Computed values

TiTaMo2Co12 (space group P-6m2, no. 187); r2SCAN; density of states within about 0.4 eV of the Fermi energy 0.861 states/eV per atom
Hf2Sn3S10 (space group P-3m1, no. 164), v_{Hf}⁰ center, 45-atom cell, from the pure elements; r²SCAN+D3(BJ); formation enthalpy 7.92 eV
InBi (100) surface (space group P4/nmm, no. 129), 9.8 Å film; LDA; work function 4.25 eV
Ag2PdO2 (110) surface (space group C2/m, no. 12), 11.3 Å film; PBEsol (remark: doubtful: the gap is so narrow that the bands may be crossed or inverted); theoretical minimum direct energy gap 0.151 eV
Au8ZnAl2 (space group P-1, no. 2); r2SCAN (remark: doubtful: it includes the strain energy of another functional's geometry); enthalpy of formation -0.23 eV per atom
FeCo5Ni2 (space group I4/mmm); r2SCAN; volume 10.9 A^3/atom
NbTeSeI2 (space group C2/m); LDA; electron effective mass 0.73 m₀
In2Cu2Sn (001) surface (space group C2/c, no. 15), 5.7 Å film; HSE06; density of states within about 0.2 eV of the Fermi energy 0.344 states/eV per atom
Ti5Pd (110) surface (space group P4/mmm, no. 123), 8.2 Å film; PBEsol; work function 3.96 eV
KTaO3 (space group P4mm, no. 99); LDA; volume 12.3 A^3/atom; vs expt.: KTaO3 (Pm-3m): volume = 12.69 Å³/atom (298 K, diffraction)
YOs2Si2 (space group I4/mmm, no. 139), Os_{i}⁰ center, 25-atom cell, from the pure elements; r²SCAN+SOC (remark: doubtful: it includes the strain energy of another functional's geometry); formation enthalpy 4.14 eV
CdInPS (space group R3m), (11-20) surface, 6.2 Å film; PET-OMat-S+D3(BJ) (machine-learned potential); surface energy σ 0.70 J m-2
Ag2ZnCl4 (space group I-4, no. 82), Se_{Cl} center, 5% Se; r2SCAN; total spin magnetic moment of the cell 1 μB; largest atomic spin magnetic moment 0.364 μB
La6AlSb2 (10-10) surface (space group P-62m, no. 189), 22.0 Å film; PBEsol; surface energy σ 0.91 J m-2
B4PAsSb2 (11-20) surface (space group R3m, no. 160), 7.0 Å film; HSE06 (remark: doubtful: it includes the strain energy of another functional's geometry); surface energy σ 1.28 J m-2
FePt2Ni, slab cut parallel to the (100) plane, about 9 Å thick, with Ru for the outermost Fe; rev-vdW-DF2; work function 5.49 eV